Computed values

formula & symmetry & case & theory & remark & result & experiment \\
\hline
GeSi3C3Sn(11-20) slab & P3m1, no. 156 & slab thickness = 8.5 Å & PBEsol+D3 & doubtful: it includes the strain energy of another functional's geometry & surface energy σ 1.33 J m-2 & - \\
CsRbSnCl6 & F-43m & - & HSE06@PBE & - & calculated energy gap 3.93 eV & - \\
ferroelectric orthorhombic ZrO2 & - & - & BLYP & - & calculated direct band gap 4.000 eV & ZrO2 (monoclinic, P21/c): smallest direct gap = 5.3 eV (electron energy loss spectroscopy) \\
Ag12Sn3Sb & Pmm2, no. 25 & - & r2SCAN+D3(BJ) & - & average DOS within approximately ±0.4 eV of the Fermi level 0.252 states/eV per atom & - \\
NiCu & C2/m & - & DFT-PBEsol & - & shortest interatomic distance 2.435 angstrom & - \\
InSbSe3 & - & sheet & LAK & - & CBM depth below vacuum 5.02 eV & - \\
Cu3Ni & Pm-3m, no. 221 & - & WC & doubtful & average DOS within approximately ±0.4 eV of the Fermi level 0.593 states/eV per atom & - \\
Pb2SnS2Se(11-20) slab & P3m1, no. 156 & slab thickness = 4.3 Å & HSE06@PBE & - & calculated energy gap 2.02 eV & - \\
TiNiAl2 & I4/mmm, no. 139 & - & DFT-PBE & - & magnetization M 0.27 μB per atom & - \\
WMo2Pt6 & C2/m, no. 12 & neutral vacant Pt site (Va_{Pt}) (next to 5 Mo and 7 Pt), cell size N_atoms = 27 & DFT-PBEsol & - & average DOS within approximately ±0.4 eV of the Fermi level 0.593 states/eV per atom & - \\
ordered Ga0.8Al0.2Sb(11-20) slab & R3m, no. 160 & slab thickness = 4.3 Å & DFT-PBEsol & - & calculated direct band gap 1.277 eV & Ga0.8Al0.2Sb (alloy, F-43m): band gap = 0.94 eV (300 K, cast ingot, p-type 8.6e17 to 2.8e18 cm-3, optical) \\
Mg4H2O5 & P-3m1, no. 164 & two-dimensional structure, 1 monolayer & r2SCAN+rVV10 & - & VBM depth below vacuum 3.89 eV & - \\